DFT results

formula, space group, system, functional, remark, result, experimental value
Zr2MgIn, Pmmm, on the lattice of Zr2ZnIn, PBEsol, -, λ 0.339; electronic MFP λe (T = 300 K) 6.699 nm, -
TaOBr2I, No. 12, -, PBEsol, -, hole effective mass (harmonic mean over directions) 1.359 m₀, -
Ga2S2BrI, No. 25, -, HSE06+D3(BJ), -, volume 23.8 Å^3/atom, -
YLuV2O8 (yttrium lutetium vanadium oxide), No. 119, -, r2SCAN, without LO-TO splitting, highest Γ-point phonon frequency 921 cm^-1, -
In3AlSbAs3, Cm, -, HSE06, -, longitudinal acoustic velocity (polycrystalline average) 4.335 km/s; transverse acoustic velocity vT in polycrystalline form 2.422 km/s; elastic-constant Debye temperature TD 262.9 K, -
WV2S5Te, Cm, -, HSE06+D3(BJ), -, mean density of states in a window of roughly ±0.2 eV centred on EF 0.132 states/eV per atom; degree of spin polarisation around EF -55.78 %; maximum spin magnetic moment on a single atom 1.091 μ_B, -
stannite Cu2CdSiTe4, No. 121, uniaxially strained by -3% along [100], HSE06, without LO-TO splitting, highest Γ-point phonon frequency 371 cm^-1, -
KSbO2, No. 15, -, PBEsol, -, elastic-constant Debye temperature TD 244.7 K, -
Zr2Pt2Se7Te, No. 156, uniaxially strained by +1.5% along [1-100], rVV10, -, lowest zone-center optical phonon frequency (negative if imaginary) 19.89 cm^-1, -
FeAsS, P21/c, at 3 GPa, PET-OMAD-S (machine-learned potential), -, volume 13.6 Å^3/atom, FeAsS (P21/c) at ambient pressure: volume = 14.62 Å³/atom (diffraction)
ordered SrSe0.5S2.5, No. 1, -, r2SCAN, -, CBM effective mass 0.53 m₀, -
Sc3As2 (scandium arsenide), No. 166, -, r2SCAN, -, lattice parameter a 3.813 angstrom; unit-cell edge length c 27.20 angstrom; density ρ 4.143 g/cc; mean nearest-neighbour distance 2.669 angstrom, -
Ta3Te (tantalum telluride), No. 223, -, HSE06, doubtful: it includes the strain energy of another functional's geometry, ΔHf -0.04 eV atom⁻¹, -
ScAl2N3 (scandium aluminum nitride), No. 119, uniaxially strained by -1.5% along [100], PBEsol, -, "lowest zone-center optical phonon frequency (negative if imaginary) 198.2 cm^-1; mean phonon thermal conductivity κph at a temperature of 300 K 90.56 W/(m K); in-plane (⊥ c) lattice thermal conductivity at 300 K 113.0 W/(m K); isotopically pure lattice thermal conductivity κ_pure at 300 K, averaged over x, y and z 90.63 W/(m K)", -
SrMgCuGa intermetallic, No. 160, -, MACE-MPA-0 (machine-learned potential), without LO-TO splitting, highest Γ-point phonon frequency 215 cm^-1, -
BaMgAg2In intermetallic, No. 119, -, r2SCAN, -, calculated VBM–CBM gap 0.00 eV, -
SrNiSnN, P4/nmm, -, PBEsol, doubtful, mean density of states in a window of roughly ±0.2 eV centred on EF 0.273 states/eV per atom, -
AuGaSe2 (gold gallium selenide), No. 5, lattice fixed to that of AuInSe2, evGW0@PBEsol, -, calculated VBM–CBM gap 1.08 eV, -
Ti2PdNiZn2In2, P-4m2, -, r2SCAN+rVV10, -, calculated VBM–CBM gap 0.00 eV, -
Ba2Sr2InGa3Al4, No. 107, "[110], [001] shear strain component = +3%", r2SCAN, -, mean density of states in a window of roughly ±0.4 eV centred on EF 0.290 states/eV per atom; strain energy 2.000 meV per atom; shear component of the stress tensor 0.776 GPa, -
NaAgS (sodium silver sulfide), No. 67, -, PBEsol, -, lowest zone-center optical phonon frequency (negative if imaginary) 34.08 cm^-1; one-third of the trace of the high-frequency dielectric tensor 4.649; polarization-averaged long-wavelength refractive index 2.156, -
wurtzite BP, P63mc, -0.8% uniaxial strain along [11-20], PET-OMat-S (machine-learned potential), -, volume 11.7 Å^3/atom, unstrained BP (F-43m): volume = 11.68 Å³/atom (diffraction)
MnCo2Sn, Fm-3m, -1.5% biaxial strain in the (001) plane, PBEsol+SOC, -, calculated VBM–CBM gap 0.00 eV, -
SrCaNi2Zn intermetallic, No. 44, -, r2SCAN+rVV10, -, calculated VBM–CBM gap 0.00 eV, -
HfSb2 (hafnium antimonide), No. 129, -, HISS+SOC, -, volume 23.8 Å^3/atom, HfSb2 (Pnnm): volume = 24.00 Å³/atom (diffraction)
SrPtGe3 (strontium platinum germanide), No. 107, -, MS2, -, mean density of states in a window of roughly ±0.2 eV centred on EF 0.327 states/eV per atom, -
MoRu intermetallic, No. 221, -, PBEsol, -, volume 14.6 Å^3/atom, -
MnFe2Pd3, P4/mmm, -, MS1, not the ground state, mean density of states in a window of roughly ±0.2 eV centred on EF 0.575 states/eV per atom; degree of spin polarisation around EF -51.68 %; maximum spin magnetic moment on a single atom 3.952 μ_B, -
MgO2, Pa-3, -1% biaxial strain in the (001) plane, PBEsol, -, strain energy 1.996 meV per atom; average of the two in-plane principal stresses (tension taken as positive) -3.027 GPa, -
ordered BBr0.5I2.5, No. 6, -, PBEsol+D3(BJ), -, calculated VBM–CBM gap 2.36 eV, -
CsCdSb, P63/mmc, -, MACE-MPA-0+D3(BJ) (machine-learned potential), -, ΔHf -0.35 eV atom⁻¹, -
InGaScP3 (indium gallium scandium phosphide), No. 186, -, PBEsol, -, elastic-constant Debye temperature TD 259.7 K, -